PBEsol predicts that ordered Ni<sub>2</sub>Ti<sub>0.5</sub>Zr<sub>0.5</sub>Si<sub>2</sub> (Cmmm, #65) has a ρ<sub>calc</sub> of 6.181 g cm⁻³, an average nearest-neighbor distance ⟨d<sub>NN</sub>⟩ of 2.358 Å, a lattice parameter a of 5.184 Å, a unit cell dimension b of 9.731 Å, a c-axis lattice parameter of 5.179 Å and an average nearest-neighbor distance at the 16-coordinate Ti site of 2.938 Å.

PBEsol predicts that IrAl<sub>3</sub> (Pmm2, #25) has a ρ<sub>calc</sub> of 7.909 g cm⁻³, an average nearest-neighbor distance ⟨d<sub>NN</sub>⟩ of 2.650 Å, a lattice parameter a of 2.893 Å, a unit cell dimension b of 4.330 Å, a c-axis lattice parameter of 4.578 Å and an average nearest-neighbor distance at the 12-coordinate Al site of 2.732 Å.

PBE gives Co<sub>3</sub>Cu<sub>5</sub> (P2/m, #10) a ρ<sub>calc</sub> of 8.885 g cm⁻³, an average nearest-neighbor distance ⟨d<sub>NN</sub>⟩ of 2.450 Å, a lattice parameter a of 4.500 Å, a unit cell dimension b of 2.468 Å, a c-axis lattice parameter of 8.391 Å and a cell angle beta (conventional cell) of 97.38 deg.

PBEsol gives HfFeGe (P-62m, #189) a ρ<sub>calc</sub> of 11.59 g cm⁻³, an average nearest-neighbor distance ⟨d<sub>NN</sub>⟩ of 2.512 Å, a lattice parameter a of 6.438 Å, a c-axis lattice parameter of 3.676 Å and an average nearest-neighbor distance at the 15-coordinate Hf site of 2.960 Å. As measured, HfFeGe (P-62m) has a = 6.56, c = 3.725 Å (single crystal, single-crystal X-ray diffraction).

PBEsol gives MoMn6Co (P-6m2) a ρ<sub>calc</sub> of 9.184 g cm⁻³, an average nearest-neighbor distance ⟨d<sub>NN</sub>⟩ of 2.430 Å, a lattice parameter a of 5.013 Å, a c-axis lattice parameter of 4.025 Å and an average nearest-neighbor distance at the 12-coordinate Mn site of 2.490 Å.

PBEsol predicts that Zr<sub>4</sub>Co<sub>7</sub>Ge<sub>6</sub> (Im-3m, #229) (+0.8% biaxial strain in the (001) plane) has a ρ<sub>calc</sub> of 8.473 g cm⁻³, an average nearest-neighbor distance ⟨d<sub>NN</sub>⟩ of 2.490 Å, a shortest Co–X distance (X in the first shell) of 2.397 Å, a longest Co–neighbour distance in the first coordination sphere of 2.504 Å and a lattice strain perpendicular to the (001) planes of -0.630 %.

PBE predicts that ScInGe (F-43m, #216) has a ρ<sub>calc</sub> of 5.098 g cm⁻³, an average nearest-neighbor distance ⟨d<sub>NN</sub>⟩ of 2.908 Å, a lattice parameter a of 6.715 Å and an average nearest-neighbor distance at the 8-coordinate In site of 2.908 Å.

PBEsol gives MoSeO<sub>4</sub> (Cmmm, #65) (remark: not the ground state) a ρ<sub>calc</sub> of 5.769 g cm⁻³, an average nearest-neighbor distance ⟨d<sub>NN</sub>⟩ of 1.983 Å, a lattice parameter a of 6.507 Å, a unit cell dimension b of 6.548 Å, a c-axis lattice parameter of 3.228 Å and an average nearest-neighbor distance at the 6-coordinate Se site of 2.069 Å.